Calculated properties

compound & space group & case & method & remark & result & measured \\
\hline
W$_{3}$MoS$_{4}$Te$_{4}$ & P3m1, no. 156 & biaxially strained by +2% in the (0001) plane, cell otherwise fixed & rev-vdW-DF2 & - & mean nearest-neighbour (NN) spacing 2.571 Å; minimum first-shell coordination distance d$_{min}$ of Mo 2.450 Å; largest Mo–ligand distance in the first coordination shell 2.731 Å & - \\
Hf$_{2}$SnSiO$_{8}$ & Cmm2, no. 35 & -1.5% isotropic strain within the (010) plane & DFT-PBE & - & largest O–ligand distance in the first coordination shell 2.107 Å; ε$_{⊥}$ (normal to the (010) plane) 0.671 % & - \\
HfGeSi$_{2}$O$_{8}$ & P3m1, no. 156 & - & DFT-r2SCAN & - & volume 20.7 Å³/atom & - \\
Mg$_{3}$HgO$_{4}$ & Cmmm, no. 65 & -1.5% isotropic strain within the (100) plane & DFT-PBE & - & calculated band gap 0.80 eV & - \\
MgCd$_{3}$Zn$_{2}$O$_{6}$ & P3m1, no. 156 & 12% unlike-species pairs, P3m1 ordering & MACE-MPA-0 (machine-learned potential) & - & elastic stiffness constant C$_{44}$ 19.51 GPa; highest Γ-point phonon frequency of the simulation cell 548.8 cm-1; relative energy taking the P3m1 atomic ordering with 25% unlike-species pairs as zero -1.884 meV per atom & - \\
GeSi$_{7}$ & Pm, no. 6 & applied [010]–[100] shear of +4.5% & GFN1-xTB (tight binding) & without LO-TO splitting & maximum zone-center phonon frequency (no LO-TO splitting) 447 cm-1 & - \\
In$_{4}$Ga$_{4}$SSe$_{7}$ & Pm, no. 6 & -1.2% [010] uniaxial strain & PBE+D3(BJ) & - & average electron effective mass 0.10 m0 & - \\
ZrMg$_{3}$ & Pm$\bar{3}$m, no. 221 & - & DFT-PBE & - & ΔE$_{f}$ 0.04 eV atom⁻¹ & - \\
HfSi$_{3}$C$_{2}$Ge$_{2}$ & P3m1, no. 156 & - & rVV10 & - & volume 15.6 Å³/atom & - \\
ScIn$_{2}$GaO$_{6}$ & R3, no. 146 & - & DFT-PBE & - & average electron effective mass 0.28 m0 & - \\
CoNiC2O6 & R-3 & -1.6% equibiaxial strain in (10-10) & DFT-PBE & - & largest on-site spin moment 2.560 μ_B; elastic strain energy 3.529 meV per atom; ⟨σ$_{∥}$⟩ (tension positive) -3.497 GPa & - \\
Pb$_{3}$SnS$_{4}$ & P4/mmm, no. 123 & constrained to the Pb$_{3}$SnSe$_{4}$ lattice & PBEsol0 & - & calculated direct gap E$_{g}$,dir 1.335 eV & - \\
Hf$_{3}$Nb$_{4}$C$_{3}$N$_{4}$ & Cm, no. 8 & - & DFT-r2SCAN & - & calculated band gap 0.00 eV & - \\
AlTaO4 & I41/amd & - & PET-OMAD-S (machine-learned potential) & - & lowest zone-centre optic mode frequency (negative when imaginary) 134.9 cm-1 & - \\
FeCoPtNi & Pmmm, no. 47 & - & rev-vdW-DF2 & - & density of states within about 0.2 eV of the Fermi energy 0.704 states/eV per atom; spin polarization around the Fermi energy -39.07 %; largest on-site spin moment 2.827 μ_B & - \\
NiAs-type aluminum arsenide & - & - & PET-OMat-S (machine-learned potential) & - & volume 18.7 Å³/atom & AlAs (F-43m): volume 22.67 Å³/atom (diffraction) \\
InB$_{7}$N$_{8}$ & Cmm2, no. 35 & at p = 2 GPa & rev-vdW-DF2 & - & average electron effective mass 0.81 m0 & - \\
VNbN$_{2}$ & P3m1, no. 156 & - & PBE+SOC & - & density of states within about 0.2 eV of the Fermi energy 0.554 states/eV per atom; Fermi-surface average of v$_{F}$ 2.659 10⁵ m/s & - \\
VSnTe$_{4}$ & P2/m, no. 10 & - & rev-vdW-DF2 & - & magnetization M 0.00 Bohr magnetons per atom & - \\
Ir3Pt & Pm-3m & - & rVV10 & - & volume 15.3 Å³/atom & - \\
In$_{2}$AlAs$_{2}$Sb & P3m1, no. 156 & at p = 6 GPa & DFT-PBE & without LO-TO splitting & maximum zone-center phonon frequency (no LO-TO splitting) 364 cm-1 & - \\
RuAs$_{4}$ & P2$_{1}$/c, no. 14 & - & DFT-r2SCAN & - & average distance from the As site to its 4 nearest neighbors 2.471 Å & - \\
HfZrSnGeO8 & Pm & - & DFT-PBEsol & - & minimum first-shell coordination distance d$_{min}$ of Hf 2.053 Å; largest Hf–ligand distance in the first coordination shell 2.098 Å & - \\
LaLuO3 & P3m1 & - & HSE06@PBE & - & calculated direct gap E$_{g}$,dir 6.074 eV & LaLuO3 (perovskite, Pnma): optical gap 5.6 eV \\
InGaAs2 & P3m1 & -1.5% biaxial strain in the (0001) plane & DFT-PBE & - & lowest zone-centre optic mode frequency (negative when imaginary) 43.32 cm-1 & - \\
Zr$_{3}$Al$_{3}$C$_{5}$ & P6$_{3}$/mmc, no. 194 & -1.5% isotropic strain within the (10$\bar{1}$0) plane & DFT-r2SCAN & - & density of states within about 0.4 eV of the Fermi energy 0.085 states/eV per atom; elastic strain energy 8.136 meV per atom; ⟨σ$_{∥}$⟩ (tension positive) -7.212 GPa & - \\
VC (vanadium carbide) & Fm$\bar{3}$m, no. 225 & constrained to the TiC lattice & DFT-PBEsol & - & density of states within about 0.2 eV of the Fermi energy 0.657 states/eV per atom; Fermi-surface average of v$_{F}$ 4.177 10⁵ m/s & - \\
MoSi2-type TaNi$_{2}$ & - & +0.75% isotropic strain within the (100) plane & MACE-MPA-0 (machine-learned potential) & - & elastic strain energy 1.170 meV per atom; ⟨σ$_{∥}$⟩ (tension positive) 1.848 GPa & - \\
CdPb$_{5}$O$_{6}$ & - & two-dimensional structure, +1% in-plane uniaxial strain perpendicular to the shortest lattice vector, other dimensions fixed & HSE06@PBE & - & calculated direct gap E$_{g}$,dir 3.274 eV & - \\
GeBi$_{2}$Te$_{4}$ & - & two-dimensional structure & DFT-PBEsol & - & a-axis lattice constant 4.289 Å; mean nearest-neighbour (NN) spacing 3.005 Å; z$_{max}$ − z$_{min}$ of the atomic positions 10.95 Å & - \\
HfSSe & P$\bar{3}$m1, no. 164 & at p = 8 GPa & B3PW91 & doubtful: the step to a band edge, which was taken from another method's bands, may not hold here & calculated direct gap E$_{g}$,dir 1.950 eV & - \\
baddeleyite-type NbNO & P2$_{1}$/c, no. 14 & -1.5% isotropic strain within the (001) plane & DFT-PBEsol & - & a-axis lattice constant 4.878 Å; cell length b 4.941 Å; cell parameter along the c axis 5.218 Å; volumetric mass density 6.576 g/cc; mean nearest-neighbour (NN) spacing 1.984 Å; minimum first-shell coordination distance d$_{min}$ of Nb 1.963 Å & NbNO (P21/c): a = 4.97, b = 5.033, c = 5.193 Å (298 K, X-ray diffraction, on the paper's own axes) \\